{"formula": "TlYSe2", "sg": "P63/mmc", "xc": "r²SCAN+rVV10", "electron effective mass [electron masses]": 0.51}
{"formula": "HfK4Te3Cl2", "sg": "Cmcm", "case": "gap: own, wavelength: 589, thickness: 500", "xc": "r²SCAN+rVV10", "calculated height of the onset of absorption above the band gap [eV]": 0.08, "calculated Kane energy of the transition across the least direct gap [eV]": 0.00, "refractive index at 589 nm": 2.62, "birefringence at 589 nm": 0.206}
{"formula": "NbS2Cl2", "sg": "C2/m", "xc": "vdW-DF3-opt2", "volume [Å³ per atom]": 21.3, "lab value": "volume = 21.90 Å³/atom (diffraction)"}
{"formula": "LiCrTe2", "sg": "P-3m1", "xc": "r²SCAN+rVV10", "density [g/cm³]": 5.65, "energy above competing phases [meV/atom]": -20, "cohesive energy [eV/atom]": 3.34}